Calculations on orthorhombic V4NiPd2 intermetallic in Cmmm with MACE-MPA-0 (machine-learned potential) yield a bulk modulus B0 of 167 GPa. As measured, GeTe (rhombohedral, R3m) has a bulk modulus of 38.7 GPa (ceramic, 300 K, derived from ultrasonic sound velocities). With r2SCAN+rVV10, we obtain for cubic germanium telluride a bulk modulus B0 of 53 GPa. With SevenNet-0 (machine-learned potential), we obtain for orthorhombic Mg5Pt6Al intermetallic in Immm a bulk modulus B0 of 129 GPa. With DFT (PBEsol), we obtain for CaLa2Ir in R-3m a bulk modulus B0 of 23 GPa. With DFT (PBEsol), we obtain for tetragonal Y2Sc4Ge3O2 in I4/mmm a bulk modulus B0 of 103 GPa. Calculations on orthorhombic Hf2TiPt2NiAl3 in Amm2 with PET-OMat-S (machine-learned potential) yield a bulk modulus B0 of 150 GPa. Calculations on monoclinic Ba4Mg4SiGe3 in Pm with DFT (PBEsol) yield a bulk modulus B0 of 37 GPa. Calculations on tetragonal MnFe7Pt3Ni3 intermetallic in P4mm with SevenNet-0 (machine-learned potential) (remark: doubtful: the cell is unstable against strain in DFT) yield a bulk modulus B0 of 185 GPa. With r2SCAN meta-GGA, we obtain for orthorhombic CdHg3S2TeSe in Amm2 a bulk modulus B0 of 51 GPa. With r2SCAN meta-GGA, we obtain for In2AlGa3P4As2 in C2 a bulk modulus B0 of 76 GPa. Calculations on Hf4Bi5Sb3 in Fmm2 with PET-MAD-S 1.6 (machine-learned potential) yield a bulk modulus B0 of 85 GPa. Calculations on monoclinic BaHCl2 in P2/m with DFT (PBEsol) yield a bulk modulus B0 of 34 GPa. With DFT (PBEsol), we obtain for monoclinic Ba5SnS6 (barium tin sulfide) in C2/m a bulk modulus B0 of 48 GPa. Calculations on tetragonal Mg4Pd5Bi intermetallic in P4/mmm with DFT (PBEsol) yield a bulk modulus B0 of 106 GPa. With MACE-MPA-0 (machine-learned potential), we obtain for tetragonal Pt3Cu2 intermetallic in P4/m a bulk modulus B0 of 192 GPa. With DFT (PBEsol), we obtain for hexagonal LaTaSi3 (lanthanum tantalum silicide) in P6_3/mmc a bulk modulus B0 of 129 GPa. With PET-OMAD-S+D3(BJ) (machine-learned potential), we obtain for triclinic AgAu3Al4S2Te6 in P1 a bulk modulus B0 of 41 GPa. With MACE-MPA-0 (machine-learned potential), we obtain for VNi3 in P63/mmc a bulk modulus B0 of 228 GPa. Calculations on hexagonal Fe6In2B (iron indium boride) in P-62m with DFT (PBEsol) yield a bulk modulus B0 of 135 GPa. When CsPbBr3 (orthorhombic perovskite, Pnma) is measured, the bulk modulus is 17.5 GPa (300 K, high-pressure synchrotron powder XRD). With r2SCAN meta-GGA, we obtain for orthorhombic cesium lead bromide in Cmcm a bulk modulus B0 of 17 GPa. With MACE-MPA-0 (machine-learned potential), we obtain for tetragonal NbW3Rh4Ni8 intermetallic in I4/mmm a bulk modulus B0 of 254 GPa. Calculations on tetragonal Ta4Cr3WN4 (tantalum chromium tungsten nitride) in I4mm with MACE-MPA-0 (machine-learned potential) yield a bulk modulus B0 of 278 GPa. With DFT-LDA, we obtain for LaAgOSe in P4/nmm a bulk modulus B0 of 85 GPa. With PET-OMat-S (machine-learned potential), we obtain for MgAu8Ga2 in C2/m a bulk modulus B0 of 102 GPa.